[PBEsol] magnesium oxide, (001) plane strained biaxially by +2.4%: calculated minimum direct band gap = 4.300 eV [measured: unstrained MgO (rock salt, Fm-3m): band gap = 7.83 eV]
[rev-vdW-DF2] β-SnS (space group Cmcm), -1.2% uniaxial strain along [001]: strain-induced change in total energy = 0.741 meV atom⁻¹, σ_uniaxial (tensile > 0) = -0.791 GPa
[MS2] GeSi9 (space group R3m): calculated bandgap = 0.99 eV
[PBEsol] half-Heusler BiFeNb (space group No. 216): E_form = -0.02 eV/atom